DFT results

Calculations on K2LiInBr2Cl4 in P1 with HSE06 yield a theoretical energy band gap of 4.52 eV.
With r2SCAN+D3(BJ), we obtain for rhombohedral lanthanum gallium oxide (+3.6% [1-100] uniaxial strain) a static dielectric constant of 31.0. As measured, unstrained LaGaO3 (distorted perovskite, Pnma) has a static permittivity of 25.
Calculations on N3Ta2W in P-62c, hexagonal with r²SCAN yield a density of electronic states g(E) within roughly 0.4 eV on either side of the Fermi level of 0.353 states/eV per atom.
Calculations on Ga4HgP4Se in R3m, rhombohedral with PBEsol (remark: doubtful) yield an average ε∞ of 11.37, a mean phonon thermal conductivity κph at a temperature of 300 K of 3.587 W/mK, a phonon thermal conductivity κph in the plane normal to c at 300 K of 4.950 W/mK, a c-axis lattice thermal conductivity at 300 K of 0.862 W/mK, an average κL at 300 K (isotopically pure) of 3.700 W/mK and a directionally averaged long-wavelength refractive index of 3.373.
With rMS-RPBEl, we obtain for TiW2 in Cmme a density of electronic states g(E) within roughly 0.2 eV on either side of the Fermi level of 1.049 states/eV per atom.
With SevenNet-0 (machine-learned potential), we obtain for HgMg4Se2Te3 in R3m a G_VRH of 13.58 GPa, a Hill-averaged Young's modulus of 36.55 GPa, a stiffness matrix element C11 of 59.75 GPa, a stiffness matrix element C12 of 29.88 GPa, a stiffness matrix element C13 of 27.36 GPa and a stiffness matrix element C33 of 67.37 GPa.
Calculations on LaRu2Si2B in P4/mmm (on the lattice of LaRu2Al2B) with PBEsol yield a density of electronic states g(E) within roughly 0.2 eV on either side of the Fermi level of 0.453 states/eV per atom, a Drude ħω_p (rms average over x, y and z) of 3.837 eV, a bare in-plane plasma frequency ωp,ab of 3.354 eV, a ħω_p,c of 4.654 eV, a bulk resistivity × MFP, directional mean of 17.20 10⁻¹⁶ Ω m² and a ρλ perpendicular to the c-axis of 21.10 10⁻¹⁶ Ω m².
Calculations on Al4GaPt2Si in P-6m2, hexagonal with HSE06 yield a theoretical energy band gap of 0.00 eV.
Calculations on 6H-ZnS in P63mc (at 3 GPa) with r2SCANh yield a theoretical direct gap Eg,dir of 3.602 eV. Experimentally, ZnS (6H, P63mc) at ambient pressure has a band gap of 3.84 eV.
Calculations on ordered Al0.25Ga0.75S in C2, monoclinic with LDA yield an atomic volume of 20.1 Å3/atom.
Calculations on HgLa2Mg4Zn3 in Amm2, orthorhombic with r²SCAN yield a heat of formation of -0.30 eV atom⁻¹.
With BLYP, we obtain for InAlNSb in P3m1 a heat of formation of -0.07 eV atom⁻¹.
With r²SCAN, we obtain for Au6TaV in Cmmm, orthorhombic a density of electronic states g(E) within roughly 0.2 eV on either side of the Fermi level of 0.541 states/eV per atom, a spin polarization ratio near the Fermi energy of 49.59 % and a largest local magnetic moment (spin contribution) of 2.588 μ_B.
With HSE06, we obtain for SrPtGe3 in I4mm (+2.4% uniaxial strain along [001]) a frequency of the lowest Γ-point optical mode (negative values denote imaginary frequencies) of 93.19 cm^-1.
With PET-OMAD-S (machine-learned potential), we obtain for magnesite (magnesium carbonate) (at p = 10 GPa) an atomic volume of 8.6 Å3/atom. Measurements on MgCO3 (R-3c) at ambient pressure find a volume of 9.31 Å³/atom (diffraction).
With PBEsol, we obtain for B2BaBi2O7 in R32, rhombohedral an electron band mass of 0.58 mₑ.
With r²SCAN, we obtain for Hf2In3Zr in Cmmm, orthorhombic a density of electronic states g(E) within roughly 0.2 eV on either side of the Fermi level of 0.552 states/eV per atom.
Calculations on SrRu2SiGe in I4mm with HISS yield a theoretical energy band gap of 0.00 eV.
With LDA, we obtain for sodium zinc arsenate (NaZnAsO4) in I-4, tetragonal an electron band mass of 0.43 mₑ.
Calculations on AlB4N4P in R3m (+1.2% shear strain between [11-20] and [1-100]) with PET-OMat-S (machine-learned potential) yield a frequency of the lowest Γ-point optical mode (negative values denote imaginary frequencies) of 152.0 cm^-1.
Calculations on Nb3C2P in P63/mmc with PBEsol yield a heat of formation of -0.77 eV atom⁻¹.
Calculations on Ag4ZnCuAl2 in Cmmm with HSE06 yield a density of electronic states g(E) within roughly 0.2 eV on either side of the Fermi level of 0.204 states/eV per atom.
Calculations on oxygen (O) in Cmcm, orthorhombic with LDA yield a frequency of the lowest Γ-point optical mode (negative values denote imaginary frequencies) of 114.3 cm^-1.
Calculations on Al6CuGaLa2 in P4mm, tetragonal with PBEsol yield a stiffness matrix element C44 of 58.01 GPa, a Poisson's ratio (Hill) of 0.244, a longitudinal sound velocity vl (polycrystalline) of 5.557 km s⁻¹, a vt (polycrystal) of 3.235 km s⁻¹ and a Debye temperature (elastic) of 395.7 K.